According to PET-OMat-S (machine-learned potential), rhombohedral Al2NP (space group R-3m) has an elastic constant C44 of 89.95 GPa, a Poisson's ratio (Hill average) of 0.337, a longitudinal speed of sound in a polycrystal of 7.987 km/s, a transverse speed of sound in a polycrystal of 3.961 km/s and an elastic Debye temperature of 578.2 K.
According to SevenNet-l3i5 (machine-learned potential), the neutral I self-interstitial (I_i) in cubic rubidium hexaiodoplatinate (36-atom cell, from the pure elements) has a formation energy of 0.69 eV.
According to LDA, Si substituting for Ga (SiGa) in β-gallium selenide (space group P6_3/mmc) (1 in 16) (remark: doubtful: it includes the strain energy of another functional's geometry) has a substitution energy of 1.50 eV.
At the PBE level, the (11-20) surface plane of rhombohedral GaAlNAs (space group R3m) (7.1 Å film) shows a calculated band gap of 0.75 eV.
At the PET-OMAD-S+D3(BJ) (machine-learned potential) level, trigonal GaAlNP (space group P3m1) (remark: without LO-TO splitting) shows a highest zone-center phonon frequency of 545 cm-1.
According to AM05, P substituting for C (PC) in rhombohedral PbGeCSi (space group R3m) (25% P) has a density of states within about 0.4 eV of the Fermi level of 0.189 states/eV per atom.
At the HSE06@PBE level, a neutral vacancy on the N sublattice (VN) in a sheet of InB2N3 (24-atom cell) (remark: doubtful) shows a calculated widest gap near the Fermi level of 1.629 eV.
At the PBE level, the (001) surface plane of tetragonal Nb5Te4 (space group I4/m) (3.6 Å film) shows a work function of 4.00 eV.
According to r²SCAN, a neutral vacancy on the Cl sublattice (VCl) in rock-salt silver chloride (space group Fm-3m) (32-atom cell, Ag-rich) (remark: doubtful: it includes the strain energy of another functional's geometry) has a formation energy of 1.18 eV.
At the PBE+D3(BJ) level, a sheet of 1T-HfSe2 (space group P-3m1) (5 layers) shows a mean distance to the nearest neighbour of 2.671 Å, a height between the outermost atoms of 27.50 Å and a mean spacing of the layers of 6.081 Å.
According to PBE+D3(BJ), As substituting for Bi (AsBi) in tetragonal Bi2Pd (space group I4/mmm) (under -1.2% of biaxial strain in the (001) plane, 1 in 18) has a substitution energy of 0.27 eV.
At the LDA level, the (001) surface plane of monoclinic Pd3Ni (space group C2/c) (4.4 Å film) shows a net magnetic moment of 0.46 μB/atom.
According to PBE, Y substituting for Sr (YSr) in cubic BaSrNb2O6 (space group Fm-3m) (1 in 4) (remark: doubtful) has a density of states within about 0.4 eV of the Fermi level of 0.308 states/eV per atom.
At the r²SCAN+rVV10 level, monoclinic WMoS2Te2 (space group Cm) shows a hole mass (harmonic mean over directions) of 1.338 m_e.
According to PBE+D3(BJ), a sheet of 1T-SnSe2 (space group P-3m1) (4 layers) has a calculated band gap of 0.59 eV. Experimentally, bulk SnSe2 (1T layered hexagonal (trigonal), P-3m1) has a band gap of 1.0 eV (optical absorption).
According to vdW-DF-cx, monoclinic W2MoS6 (space group Cm) (remark: doubtful: it includes the strain energy of another functional's geometry) has a formation energy of -1.06 eV/atom.
At the PBEsol level, a neutral In antisite on the Ga site (InGa) (site 2 of 2) in trigonal InGa2Al3N6 (space group P3m1) (36-atom cell, from the pure elements) shows a formation energy of 1.54 eV.
At the PBEsol level, neutral Li in an interstitial position (Li_i) in cubic CoV2O4 (space group Fd-3m) (28-atom cell, from the pure elements) (remark: doubtful) shows a formation energy of 0.30 eV.
At the r²SCAN level, a neutral vacancy on the K sublattice (VK) in cubic K4Br3Cl (space group Im-3m) (32-atom cell, from the pure elements) (remark: doubtful: it includes the strain energy of another functional's geometry) shows a formation energy of 4.62 eV.
According to HSEsol, rhombohedral Mg6P3As (space group R-3m) has a calculated band gap of 1.13 eV.
According to BLYP, rhombohedral Mg4AlSb (space group R-3m) (remark: doubtful) has a density of states within about 0.4 eV of the Fermi level of 0.195 states/eV per atom.
According to r²SCAN, the (001) surface plane of tetragonal HfTa2C3 (space group I4/mmm) (6.7 Å film) has a work function of 3.45 eV.
At the r²SCAN+D3(BJ) level, a neutral Zr vacancy (next to 6 Se) in Zr3S2Se4 (space group P-3m1) (36-atom cell, from the pure elements) shows a formation energy of 8.25 eV.
At the PBE0@PBE level, the (101) surface plane of tetragonal platinum(II) sulfide (15.3 Å film) shows an ionization energy of 6.75 eV.
At the PBE+D3(BJ) level, a neutral S antisite on the Sb site (SSb) in rhombohedral antimony trisulfide (space group R-3m) (under +1.5% of biaxial strain in the (0001) plane, 35-atom cell) shows a net spin moment of the cell of 0.926 μB and a largest spin moment on one atom of 0.136 μB.
According to HSE03, the (11-20) surface plane of rhombohedral BaCeO2F2 (space group R3m) (4.1 Å film) has a calculated band gap of 3.61 eV.
According to r²SCAN, monoclinic Pb2SnSTe2 (space group Cm) has a hole mass (harmonic mean over directions) of 0.171 m_e.
At the PBEsol level, a thin (110)-oriented layer of PtNiGeSi (about 7 Å thick ({110} on the underlying tetragonal axes), with Hf for the outermost Ge) shows a work function of 3.56 eV.
At the PBE level, the (001) surface of YNbO4 (space group P2/c) (8.0 Å film) shows a surface energy of 0.79 J/m2.
According to WC, the (010) surface plane of monoclinic TaNbP2 (space group Pc) (4.7 Å film) has a work function of 4.63 eV.
At the r²SCAN level, a neutral Si vacancy (site 2 of 5) in Sn3Ge4Si5 (space group P3m1) (36-atom cell) shows a mean outward shift of the defect site's first shell of neighbours of -0.480 Å and a largest shift of a host atom of 2.142 Å.
According to SCAN, the (001) surface plane of tetragonal iron trigallide (space group P4_2/mnm) (16.2 Å film) (remark: doubtful: it includes the strain energy of another functional's geometry) has a surface energy of 1.74 J/m2.